With DFT-PBE, we obtain for the (11-20) surface of MgZnO2 (magnesium zinc oxide) (space group P-6m2, hexagonal) (slab thickness = 8.8 Å) an ionisation energy of 4.91 eV.

With DFT-PBE, we obtain for an atomically thin sheet of WS2 (tungsten disulfide) (space group P6_3/mmc, hexagonal) (2L) an ionisation energy of 5.12 eV. Experimentally, WS2 (R3m) has an ionisation energy of 5.74 eV (film, 1 layer).

With rev-vdW-DF2, we obtain for a sheet of GeSb2Se4 (space group R3m) (1 layer) (remark: doubtful) an ionisation energy of 5.05 eV.

Calculations on the (0001) surface of corundum-type In2O3 (space group R-3c) (9.7 Å film) with HSE06@PBE yield an ionisation energy of 7.68 eV. As measured, In2O3 (Ia-3) has an ionisation energy of 8.15 eV.

With PBE+D3(BJ), we obtain for an atomically thin sheet of AgInI4 (silver indium iodide) (space group P2/m, monoclinic) (3L) an ionisation energy of 5.54 eV.

Calculations on the (100) surface of Ga2AlP3 (gallium aluminum phosphide) (space group I-4m2, tetragonal) (slab thickness = 5.8 Å) with HSE06@PBE yield an ionisation energy of 5.96 eV.

With rev-vdW-DF2, we obtain for the (11-20) surface of MgSnN2 (space group P3m1) (3.4 Å film) an ionisation energy of 5.85 eV.

With DFT-r2SCAN, we obtain for the (10-11) surface of Li2ZrN2 (lithium zirconium nitride) (space group P-3m1, trigonal) (slab thickness = 10.0 Å) an ionisation energy of 3.57 eV.

Calculations on the (100) surface of Zn2CdS2Se (space group I-4m2, tetragonal) (slab thickness = 4.0 Å) with DFT-r2SCAN yield an ionisation energy of 6.03 eV.

Calculations on the (010) surface of Cs2Rb2Se3S3 (space group Cm, monoclinic) (slab thickness = 8.0 Å) with DFT-PBE yield an ionisation energy of 4.33 eV.

With DFT-PBE, we obtain for the (11-20) surface of SnSi3 (tin silicide) (space group R3m, rhombohedral) (d_slab = 4.1 Å, hydrogen termination) an ionisation energy of 5.09 eV.

Calculations on the (11-20) surface of GaAl3Sb4 (gallium aluminum antimonide) (space group R3m, rhombohedral) (slab thickness = 6.6 Å) with DFT-PBE yield an ionisation energy of 4.82 eV.

With rVV10, we obtain for an atomically thin sheet of MoW2S4Se2 (space group Cm, monoclinic) (thickness 1 layer) (remark: doubtful) an ionisation energy of 5.91 eV.

With DFT (LDA), we obtain for the (010) surface of Ge2BiSbTe5 (space group Cm, monoclinic) (slab thickness = 12.1 Å) an ionisation energy of 4.88 eV.

Calculations on the (010) surface of marcasite-type FeSe2 (space group Pnnm) (17.4 Å film) with DFT-r2SCAN (remark: doubtful) yield an ionisation energy of 5.04 eV.

With DFT-r2SCAN, we obtain for the (100) surface of Zr4CP4 (space group I4/mmm) (4.6 Å film) an ionisation energy of 4.32 eV.

With DFT-PBEsol, we obtain for the (11-20) surface of B2PSb (space group P3m1, trigonal) (slab thickness = 6.9 Å) an ionisation energy of 4.85 eV.

With DFT-PBEsol, we obtain for the (0001) surface of β-germanium nitride (space group P6_3/m, hexagonal) (slab thickness = 4.6 Å) an ionisation energy of 6.14 eV.

Calculations on the (110) surface of GaSb (gallium antimonide) (slab thickness = 13.2 Å) with PBE+rVV10L yield an ionisation energy of 4.49 eV. In experiments on it, the ionisation energy is 4.76 eV (single crystal, (110) face, photoelectric threshold).

With PBE+D3(BJ), we obtain for a sheet of BN an ionisation energy of 5.82 eV.

With DFT-PBEsol, we obtain for an atomically thin sheet of CrPS4 (chromium thiophosphate) an ionisation energy of 5.64 eV.

With PBE+D3, we obtain for the (11-20) surface of CdInAlO4 (cadmium indium aluminum oxide) (space group R3m, rhombohedral) (slab thickness = 8.3 Å) an ionisation energy of 5.79 eV.

Calculations on a neutral vacant Hf site (Va_{Hf}) in a sheet of HfSSe (36-atom host supercell) with DFT-HSE06 yield an ionisation energy of 6.53 eV.

With DFT (LDA), we obtain for a sheet of orthorhombic GeS (space group Pnma) (3 layers) an ionisation energy of 5.29 eV. When GeS (orthorhombic layered, Pnma) is measured, the ionisation energy is 5.74 eV (XPS).

With r2SCAN+rVV10, we obtain for a sheet of BiSbSTe2 (space group R3m) (1 layer) (remark: doubtful) an ionisation energy of 5.34 eV.

Calculations on a neutral vacant Te site (Va_{Te}) (site 3 of 6) in a sheet of BiScSb2Te6 (20-atom host supercell) with DFT-HSE06 (remark: doubtful) yield an ionisation energy of 4.92 eV.

Calculations on the (10-10) surface of ZrSiC2 (space group P6_3mc, hexagonal) (slab thickness = 14.2 Å) with DFT-r2SCAN yield an ionisation energy of 3.08 eV.

With DFT-r2SCAN, we obtain for the (110) surface of NaCl (sodium chloride) (slab thickness = 4.0 Å) an ionisation energy of 6.89 eV. In experiments on NaCl (Fm-3m), the ionisation energy is 8.54 eV (photoelectric threshold).

Calculations on the (100) surface of PbSnS2 (space group C2/m) (20.6 Å film) with DFT-PBEsol yield an ionisation energy of 4.23 eV.

With DFT-r2SCAN, we obtain for the (110) surface of LaSO (space group Cmce) (8.0 Å film) an ionisation energy of 3.94 eV.

With HSE06@PBE, we obtain for an atomically thin sheet of Sn3S2Se4 (space group C2/m, monoclinic) (thickness 1 layer) an ionisation energy of 6.45 eV.

With DFT-PBEsol, we obtain for the (110) surface of rock-salt ScN (space group Fm-3m) (9.6 Å film) an ionisation energy of 3.45 eV.